Q: What does r²SCAN give for the (100) surface of Fe4Pt2Pd2Ni (C2/m) (21.5 Å film)?
A: The net spin moment is 1.65 μ_B/atom.

Q: What does r²SCAN give for a neutral O interstitial defect in Au1 Si1 Y1 (No. 62) (24 atoms per supercell, pure elements as reference) (remark: doubtful: it includes the strain energy of another functional's geometry)?
A: The formation enthalpy is -3.71 eV.

Task: estimate the PBEsol+DMFT result for the (10-10) facet of Al3 Mn1 Si2 Y3 (No. 189) (17.7-Å-thick slab) (remark: not the ground state).
Answer: largest lasting magnetic moment of any d shell in the paramagnetic regime 2.521 μ_B and largest unscreened (instantaneous) d-shell local moment 2.910 μ_B

Q: What does r²SCAN give for the (100) facet of Nb8 Ni1 (No. 139) (19.1-Å-thick slab)?
A: The WF is 3.61 eV.

Q: What does DFT-LDA give for a slab model of the (11-20) surface of Bi1 Sb1 Sn1 Zn1 (slab thickness of about 9 Å, surface indexed in the ordered cell)?
A: The electronic density of states near the Fermi level (within about 0.2 eV) is 0.149 states/eV per atom.

Task: estimate the DFT-LDA result for a two-dimensional structure of Cl3 V1 (No. 12) (2L).
Answer: calculated electronic band gap 0.00 eV
In the lab, Cl3 V1 (R-3) shows a band gap of 2.08 eV (film, 1 layer, 4.3 K, scanning tunnelling spectroscopy).

Task: estimate the r²SCAN+D4 result for the (100) facet of In2 S1 Te2 (No. 44) (4.4-Å-thick slab).
Answer: VBM depth below vacuum 5.79 eV

Q: What does HISS give for S-site As (site 2 of 3) in Al1 Na1 P2 S6 (No. 43) (1 in every 24 substituted)?
A: The calculated largest energy gap near the Fermi level is 2.128 eV, the calculated HOMO-LUMO gap is 2.128 eV, the net μ_spin per cell is 1 μ_B and the maximum site-projected spin moment is 0.377 μ_B.

Q: What does LDA (VWN) give for the (100) facet of In1 Ru3 Sc2 (No. 65) (8.8-Å-thick slab)?
A: The electronic density of states near the Fermi level (within about 0.2 eV) is 1.123 states/eV per atom.

Task: estimate the r²SCAN result for N substituting for O (5-fold site) in SrTiO3 (Imma) (16.7% N).
Answer: net μ_spin per cell 1 μ_B and maximum site-projected spin moment 0.678 μ_B

Task: estimate the r²SCAN result for a neutral missing O atom (next to 5 Sc and 1 Zr) in O1 Sc3 Zr1 (No. 8) (30 atoms per supercell, pure elements as reference).
Answer: formation enthalpy 6.24 eV

Q: What does MS0 give for the (001) facet of C1 Y2 (No. 227) (5.1-Å-thick slab)?
A: The electron affinity (EA) is 2.71 eV.

Task: estimate the HSE result for the (11-20) surface of V2NAs (P63/mmc) (7.6 Å film).
Answer: calculated electronic band gap 0.00 eV

Q: What does GGA-PBEsol give for Cu1 Hf1 P2 (No. 129)?
A: The electronic density of states near the Fermi level (within about 0.4 eV) is 0.290 states/eV per atom.

Task: estimate the HSE result for Cr1 In2 Mn1 O6 (No. 1).
Answer: calculated largest energy gap near the Fermi level 2.360 eV, calculated HOMO-LUMO gap 2.360 eV and maximum site-projected spin moment 3.517 μ_B

Q: What does WC give for Cd4HgS5 (Imm2)?
A: The hole conductivity effective mass (directional harmonic mean) is 0.232 m_e, the Voigt–Reuss–Hill shear modulus is 15.62 GPa, the Hill-averaged Young's modulus is 43.25 GPa, the isotropic Poisson ratio (VRH) is 0.384 and the polycrystalline P-wave velocity is 3.935 km/s.

Q: What does GGA-PBEsol give for a neutral Fe-on-Si antisite in Fe4 Sc1 Si2 (No. 136) (28 atoms per supercell, pure elements as reference)?
A: The formation enthalpy is 2.31 eV.

Task: estimate the EAM (force field) result for Ti2MoFe (P4/mmm).
Answer: cell volume per atom 15.4 Å^3/atom

Q: What does HSE give for 4H-ZnS?
A: The cell length a is 3.835 Å and the lattice parameter c is 12.54 Å.
Experiment gives it a = 3.82, c = 12.48 Å (4H).

Task: estimate the vdW-DF3-opt2 result for the (001) surface of RuH (Fm-3m) (11.9 Å film).
Answer: WF 5.38 eV

Task: estimate the PET-MAD-S 1.6 (machine-learned potential) result for W-site Zr (site 1 of 2) in Mo1 P4 Ta1 W2 (No. 156) (1 in every 8 substituted).
Answer: ΔE_sub -1.91 eV

Task: estimate the r²SCAN+rVV10 result for vanadium-site Fe in B2 VRu (No. 221) (1 in every 16 substituted) (remark: doubtful: the cells may be in different spin or electronic states, so their differences needn't come from the stated change).
Answer: electronic density of states near the Fermi level (within about 0.4 eV) 0.955 states/eV per atom, spin polarization near the Fermi level 50.31 % and net μ_spin per cell 14.19 μ_B

Task: estimate the PBEsol+D3(BJ) result for P-site S (site 3 of 3) in As1 In7 P6 (No. 44) (1 in every 12 substituted) (remark: doubtful: it includes the strain energy of another functional's geometry).
Answer: ΔE_sub -0.22 eV

Q: What does GGA-PBEsol give for the (10-11) facet of Ag2 Li2 P2 Sr1 (No. 166) (11.0-Å-thick slab)?
A: The VBM depth below vacuum is 3.45 eV.